At the PET-OMat-S+D3(BJ) (machine-learned potential) level, ZrTe<sub>5</sub> in Cmcm shows a volume per atom of 32.0 Å³ per atom.

At the SevenNet-0 (machine-learned potential) level, RuCoSi<sub>2</sub> in P2<sub>1</sub> shows a volume per atom of 12.1 Å³ per atom.

According to SevenNet-0 (machine-learned potential), TiSiO<sub>4</sub> in Cmmm has a volume per atom of 9.3 Å³ per atom.

At the SevenNet-l3i5+D3(BJ) (machine-learned potential) level, ordered Hf<sub>0.25</sub>Zr<sub>0.25</sub>Ti<sub>0.5</sub>O<sub>2</sub> in P-1 shows a volume per atom of 11.6 Å³ per atom.

According to DFT (PBEsol), TiMo2S4 in C2/m has a volume per atom of 15.9 Å³ per atom.

According to PET-MAD-S 1.6 (machine-learned potential), SrCu<sub>2</sub>As<sub>2</sub> in I4/mmm has a volume per atom of 18.9 Å³ per atom.

At the DFT (PBE) level, Zr2V3Zn in R-3m shows a volume per atom of 16.7 Å³ per atom.

At the PET-OMat-S+D3(BJ) (machine-learned potential) level, Sr2TiSnO6 in I4/m shows a volume per atom of 12.7 Å³ per atom.

According to DFT (PBE), Sr<sub>2</sub>HfO<sub>4</sub> in Pbam has a volume per atom of 15.1 Å³ per atom.

At the DFT (PBEsol) level, Ge2Sn in P-3m1 shows a volume per atom of 26.7 Å³ per atom.

According to PET-MAD-S 1.6 (machine-learned potential), InAlPSb in P3m1 has a volume per atom of 27.2 Å³ per atom.

According to DFT (PBE), B<sub>2</sub>NSb in P3m1 has a volume per atom of 12.2 Å³ per atom.

At the DFT (PBEsol) level, cotunnite (PbCl<sub>2</sub>) in Pnma shows a volume per atom of 25.5 Å³ per atom. Experiment gives PbCl2 (Pnma) a volume of 25.91 Å³/atom (diffraction).

According to PET-OMat-S (machine-learned potential), AlGa3SbAs3 in R3m has a volume per atom of 25.3 Å³ per atom.

At the PET-OMAD-S (machine-learned potential) level, Na<sub>2</sub>Pb<sub>7</sub> in P-3m1 (remark: doubtful: it relaxed to a cell whose proportions differ from the given one's by over 8%) shows a volume per atom of 33.4 Å³ per atom.

At the MACE-MPA-0 (machine-learned potential) level, ordered Ba<sub>0.5</sub>Ca<sub>0.5</sub>NbO<sub>3</sub> in P4/mmm shows a volume per atom of 13.7 Å³ per atom.

At the r2SCAN meta-GGA level, ordered GaAs<sub>0.5</sub>Sb<sub>0.5</sub> in Pmc2<sub>1</sub> shows a volume per atom of 25.7 Å³ per atom.

At the DFT (PBEsol) level, Al<sub>2</sub>InF<sub>9</sub> in P-3m1 shows a volume per atom of 13.6 Å³ per atom.

At the SevenNet-0 (machine-learned potential) level, Co<sub>2</sub>GaSn in P4/mmm (remark: doubtful: it relaxed to a cell whose proportions differ from the given one's by over 8%) shows a volume per atom of 14.0 Å³ per atom.

According to PET-OMat-S (machine-learned potential), ordered Cd<sub>0.75</sub>Hg<sub>0.25</sub>Te in Pm-3m has a volume per atom of 28.9 Å³ per atom.

According to DFT (PBEsol), BiSbTe<sub>3</sub> in C2/m (remark: doubtful: it relaxed to a cell whose proportions differ from the given one's by over 8%) has a volume per atom of 32.2 Å³ per atom.

According to MACE-MPA-0 (machine-learned potential), PtAs<sub>2</sub> in P-3m1 (remark: doubtful: it relaxed to a cell whose proportions differ from the given one's by over 8%) has a volume per atom of 19.5 Å³ per atom. In experiments on PtAs2 (Pa-3), the volume is 17.70 Å³/atom (diffraction).

According to DFT (PBEsol), Li3Ag in Fm-3m has a volume per atom of 16.4 Å³ per atom.

At the SevenNet-l3i5+D3(BJ) (machine-learned potential) level, MgZnO2 in Cmmm shows a volume per atom of 12.6 Å³ per atom.

According to DFT (PBEsol), Zr<sub>2</sub>BC<sub>2</sub> in Fmmm has a volume per atom of 11.8 Å³ per atom.

At the SevenNet-l3i5 (machine-learned potential) level, MnCoSn2O6 in R3 (remark: not the ground state) shows a volume per atom of 12.1 Å³ per atom.

According to MACE-MPA-0 (machine-learned potential), ordered Al<sub>0.5</sub>Ga<sub>0.5</sub>InO<sub>3</sub> in R3 has a volume per atom of 11.0 Å³ per atom.

At the MACE-MPA-0 (machine-learned potential) level, FeCoB<sub>2</sub> in I-4m2 shows a volume per atom of 7.8 Å³ per atom.

At the SevenNet-l3i5 (machine-learned potential) level, K<sub>2</sub>BiSbTe<sub>4</sub> in C2/m shows a volume per atom of 37.4 Å³ per atom.

According to DFT (PBE), ScYN<sub>2</sub> in C2 has a volume per atom of 13.2 Å³ per atom.

According to DFT (PBEsol), AgRu in P-6m2 has a volume per atom of 14.9 Å³ per atom.

According to DFT (PBEsol), BaAu<sub>5</sub> in P6/mmm has a volume per atom of 22.7 Å³ per atom. Measurements on BaAu5 (P6/mmm) find a volume of 21.23 Å³/atom (diffraction).